{"formula": "MgZn3O4", "sg": "P-43m", "case": "+3% uniaxial strain along [001]", "xc": "DFT-HSE06", "theoretical band gap [eV]": 2.88, "observed": "Mg0.25Zn0.75O (alloy, wurtzite, P63mc): band gap = 3.8 eV (film, 300 K, optical absorption)"}
{"formula": "C2 Hf3 Mo3 N4", "sg": "P-3m1, No. 164", "case": "at 5 GPa", "xc": "DFT-PBEsol", "volume [Å³/atom]": 11.0}
{"formula": "O3-lithium nickel dioxide", "xc": "DFT-PBEsol", "density [g/cm³]": 4.914, "mean distance to the nearest neighbour [Å]": 1.984, "lattice constant a [Å]": 2.858, "lattice constant c [Å]": 14.00, "mean distance from the Ni site to its 6 nearest neighbours [Å]": 1.945, "observed": "density = 4.8 g/cm³, a = 2.877, c = 14.199 Å (α-NaFeO2 type, powder, 2.0% Ni in Li layer, XRD Rietveld refinement)"}
{"formula": "HfTi3O8", "sg": "C222", "xc": "DFT-HSE06", "theoretical smallest direct gap [eV]": 3.733}
{"formula": "Cs4NaLiSb2Cl12", "sg": "I4/mmm", "case": "-3% uniaxial strain along [001]", "xc": "PET-OMat-S+D3(BJ) (machine-learned potential)", "volume [Å³/atom]": 30.0}
{"formula": "Cu1 I1 Lu1 N1", "sg": "P3m1, No. 156", "xc": "DFT-HSE06", "theoretical smallest direct gap [eV]": 2.583}
{"formula": "As2 In5 P3", "sg": "Cm, No. 8", "case": "+2.4% axial strain in the [010] direction", "xc": "GFN1-xTB (tight binding)", "energy relative to the unstrained cell [meV/atom]": 2.805, "uniaxial stress, positive in tension [GPa]": 1.399}
{"formula": "SnGeTe2", "sg": "R3m", "case": "-1% biaxial strain in the (0001) plane", "xc": "DFT-PBEsol", "remark": "doubtful: the gap is so narrow that the bands may be crossed or inverted", "theoretical band gap [eV]": 0.10}
{"formula": "HfSiO4", "sg": "P21/c", "case": "on the lattice of GeSiO4", "xc": "revPBE", "theoretical band gap [eV]": 3.75, "observed": "unstrained HfSiO4 (amorphous): band gap = 6.0 eV"}
{"formula": "Cu2 Nb1 Si4 Y1", "sg": "P4mm, No. 99", "xc": "PET-MAD-S 1.6 (machine-learned potential)", "remark": "without LO-TO splitting", "top optical phonon [cm-1]": 357}
{"formula": "Co2 Ge1 Si1", "sg": "P2_1, No. 4", "xc": "PET-OMAD-S+D3(BJ) (machine-learned potential)", "volume [Å³/atom]": 10.9}
{"formula": "ilmenite-type LiNbO3", "sg": "R-3", "xc": "revPBE", "energy of formation [eV/atom]": -2.50, "observed": "LiNbO3 (rhombohedral, R3c): formation enthalpy = -1342 kJ/mol (powder, 298 K, oxide melt solution calorimetry with thermochemical cycle)"}
{"formula": "Al1 As3 Ga2", "sg": "Imm2, No. 44", "case": "ε = +1.6% along [010], all other strain components zero", "xc": "PBE+D3", "theoretical band gap [eV]": 0.62}
{"formula": "zinc-blende InAs", "sg": "F-43m", "case": "+1% uniaxial strain along [111]", "xc": "DFT-PBEsol", "volume [Å³/atom]": 28.3, "observed": "unstrained InAs (F-43m): volume = 27.79 Å³/atom (diffraction)"}
{"formula": "Ag1 Cl6 Cs2 La1", "sg": "Fm-3m, No. 225", "xc": "HSE03", "theoretical smallest direct gap [eV]": 5.358}
{"formula": "Al1 C2 Ta3", "sg": "P6_3/mmc, No. 194", "case": "-3% axial strain in the [0001] direction", "xc": "DFT (LDA)", "volume [Å³/atom]": 12.7, "observed": "unstrained Al1 C2 Ta3 (P63/mmc): volume = 13.32 Å³/atom (293 K, diffraction)"}